With HSE06+D3(BJ), we obtain for InSbSe2Te (space group P3m1) a theoretical bandgap energy of 0.22 eV.
Calculations on rhombohedral Pb2CdSnS4 (lead cadmium tin sulfide) (space group R-3m) with DD-r²SCANH yield a theoretical bandgap energy of 0.86 eV.
With PBEsol, we obtain for orthorhombic Ba4Mg4AsP3O2 (space group Amm2) (-4.5% (010) biaxial strain) a theoretical bandgap energy of 0.00 eV.
Calculations on orthorhombic Ni-Mn-Fe compound Ni2MnFe (space group Pmm2) with HSE12 yield a theoretical bandgap energy of 0.00 eV.
Calculations on ε-TeI4 (+2.25% uniaxial strain parallel to [001]) with LDA yield a theoretical bandgap energy of 1.46 eV.
With HSE06, we obtain for tetragonal ordered K0.5Rb0.5CuC2 (space group P4/mmm) a theoretical bandgap energy of 3.03 eV.
Calculations on orthorhombic ZnSn2Se3 (zinc tin selenide) (space group Immm) with LDA yield a theoretical bandgap energy of 0.00 eV.
With r²SCANh, we obtain for tetragonal Sr2CuGaO3S (space group P4/nmm) (applied [001]–[110] shear of +5.4%) a theoretical bandgap energy of 1.89 eV. When unstrained Sr2CuGaO3S (P4/nmm) is measured, the band gap is 2.43 eV (powder, diffuse reflectance).
Calculations on tetragonal Rh-Pt-Al compound RhPtAl2 (space group P4/mmm) with HSE12s yield a theoretical bandgap energy of 0.00 eV.
Calculations on Ba2InNbO6 (space group Fm-3m) with LAK yield a theoretical bandgap energy of 4.26 eV.
Calculations on cubic TiC (+1% [110] uniaxial strain, lateral dimensions fixed) with HSE06 yield a theoretical bandgap energy of 0.00 eV.
Calculations on ScAgCr2O8 (space group I-4m2) (at 4 GPa) with mBJ yield a theoretical bandgap energy of 0.85 eV.